1. Ag2ZnSiO4 in Pc, +1% uniaxial strain along [001]: HSE12 calculated band gap 2.7 eV
2. In4Pt4CdMg3 in P-43m: HISS calculated band gap 0.0 eV
3. Pd2Cl5F3 in Cm: BLYP calculated band gap 0.2 eV
4. SnAu2Sb in R-3m, -0.75% biaxial strain parallel to (11-20): optB88-vdW calculated band gap 0.0 eV
5. trigonal Bi2Cs3Cl9: SCAN calculated band gap 3.4 eV; vs experimental value: Bi2Cs3Cl9 (Pnma): optical gap = 3.02 eV (UV-vis absorption)
6. Sn3SiO8 in R-3: r2SCAN calculated band gap 2.1 eV
7. AlCu3NbTi in Amm2, in the unit cell of TiNbRu3Al: HSE06 calculated band gap 0.0 eV
8. ZnS in P3m1, (0001) in-plane biaxial strain of +2.4%, no out-of-plane cell relaxation: GW (G0W0 from PBE) calculated band gap 3.1 eV; vs experimental value: unstrained ZnS (sphalerite, F-43m): band gap = 3.6 eV
9. YScIrNi in F-43m: SCAN calculated band gap 0.0 eV
10. LiO in P4_2/mnm: r2SCAN-L calculated band gap 3.3 eV; vs experimental value: LiO (P63/mmc): optical gap = 3.0 eV (powder, 295 K, UV/Vis diffuse reflectance)
11. CuNi3Si2 in P6/mmm: HSE06 calculated band gap 0.0 eV
12. Al2SrO4 in C2: DD-RSH-CAM calculated band gap 8.3 eV; vs experimental value: Al2SrO4 (P21): optical gap = 6.5 eV (onset of fundamental absorption in VUV spectra)
13. HfS in P6_3/mmc: OFR2 calculated band gap 0.0 eV
14. Sn2Mg2Se3Te in Cm: B1WC calculated band gap 1.0 eV
15. rock-salt BaO: GW (G0W0 from r2SCAN) calculated band gap 3.2 eV; vs experimental value: band gap = 4.0 eV (rocksalt)
16. MoN2 in P-6m2: HSE06 calculated band gap 1.3 eV
17. Ga5InPSb5 in Pmm2: r2SCAN50 (remark: doubtful) calculated band gap 2.5 eV
18. Ca2NCl in R-3m: DD-RSH-CAM calculated band gap 4.5 eV
19. Sc3In2AlN6 in Amm2: BEEF-vdW calculated band gap 1.0 eV
20. SrLiAs in P-6m2, in the unit cell of LiSrP: TASK calculated band gap 1.8 eV
21. GaNb6Ti in Amm2: r2SCAN+SOC calculated band gap 0.0 eV
22. AlPd2Mg6 in P-3m1: r2SCAN+SOC calculated band gap 0.0 eV
23. Bi2Sb2SSeTe4 in Cm: LDA calculated band gap 0.4 eV
24. AlZnMoTi in Pmmm: LDA calculated band gap 0.0 eV
25. BeCs4Sb2 in R-3m: r2SCAN calculated band gap 1.4 eV
26. Ga3GeCN3 in Pm, at 4.5 GPa: HSE12 calculated band gap 3.8 eV
27. Zn3SnTe4 in I-42m: SCAN0 calculated band gap 1.5 eV
28. Hf6NiAl2 in P-62m: HSE12s calculated band gap 0.0 eV
29. InZnAgSe3 in P1: rVV10 calculated band gap 0.0 eV
30. InMgNO in Pmc2_1: TASK calculated band gap 1.7 eV
31. Th4N4Cl3F in Cm: HSE06 calculated band gap 3.1 eV
32. RbCsZn2As2 in P-3m1: PBE0 calculated band gap 1.7 eV